Simulation summary

Compound	Symmetry	Case	Method	Remark	Result	experimental value
CuGaTi2O6	R3	-3.6% biaxial strain in the (10-10) plane	DFT (PBEsol)	doubtful	electron effective mass 2.54 electron masses	-
orthorhombic Cu₄Cd₂HfSnS₈	Amm2	-	HSE06 hybrid DFT	-	calculated band gap 1.71 eV	-
Ba4AsTe2I	I4/mmm	on the lattice of Ba4SbTe2I	HSE06 hybrid DFT	-	electron effective mass 0.38 electron masses	-
InBiSSe2	P3m1	-	rev-vdW-DF2	doubtful	electron effective mass 0.16 electron masses	-
orthorhombic NbFeIrNi	Pmmm	-3% isotropic strain within the (001) plane	TPSS	-	density of states within about 0.2 eV of the Fermi level 0.522 states/eV per atom; mean Fermi velocity 4.156 10⁵ m/s; spin polarisation near the Fermi level -45.34 %; largest spin moment on one atom 1.788 μB	-
monoclinic Mg₄CdSnS₆	P2/m	-	MACE-MPA-0 (machine-learned potential)	-	shear modulus (Hill average) 33.95 GPa; Young's modulus (Hill average) 87.08 GPa; Poisson's ratio (Hill average) 0.282; longitudinal speed of sound in a polycrystal 5.516 km/s; transverse speed of sound in a polycrystal 3.037 km/s; elastic Debye temperature 373.9 K	-
rhombohedral Tl₄MnSnF₁₂	R3̄m	+0.5% isotropic strain within the (0001) plane	DFT (PBEsol)	-	hole mass (harmonic mean over directions) 2.473 m_e; largest spin moment on one atom 2.679 μB; energy relative to the unstrained cell -0.054 meV/atom; mean in-plane stress, positive in tension 0.135 GPa	-
trigonal HfZr₃Sb₂P₂	P3m1	-0.5% isotropic strain within the (101̄0) plane	HSE06 hybrid DFT	-	density of states within about 0.2 eV of the Fermi level 0.187 states/eV per atom; energy relative to the unstrained cell 0.693 meV/atom; mean in-plane stress, positive in tension -1.096 GPa	-
orthorhombic benzene (C₆H₆)	-	+0.75% isotropic strain within the (010) plane	HSE06+D3(BJ)	-	calculated band gap 5.47 eV	unstrained C6H6 (Pbca): optical gap = 4.7 eV (lowest singlet exciton)
monoclinic IrAgCu₂	P2/m	-	optB86b-vdW	-	density of states within about 0.2 eV of the Fermi level 0.730 states/eV per atom; mean Fermi velocity 3.824 10⁵ m/s	-
alpha-Sr₂VO₄	-	-	HSE06 hybrid DFT	-	magnetic moment 0.14 μB per atom	-
cubic Be₄FePb	F4̄3m	-	DFT (PBEsol)	without LO-TO splitting	highest zone-center phonon 681 cm⁻¹	-
monoclinic C₇H₉N	C2/c	-	HSE06+D3	doubtful: two programs disagree under rVV10	lattice constant a 13.33 Å; lattice constant c 9.504 Å	-
Mn2Au4Zn3	C2/m	-	HSE06 hybrid DFT	-	formation energy -0.27 eV per atom	-
TaNb2ReS8	P-6m2	-	HSE06+D3(BJ)	-	density of states within about 0.4 eV of the Fermi level 0.462 states/eV per atom	-
monoclinic Y₂Mg₃Si₂	C2/m	-	r2SCAN meta-GGA	-	volume 22.1 Å³ per atom	-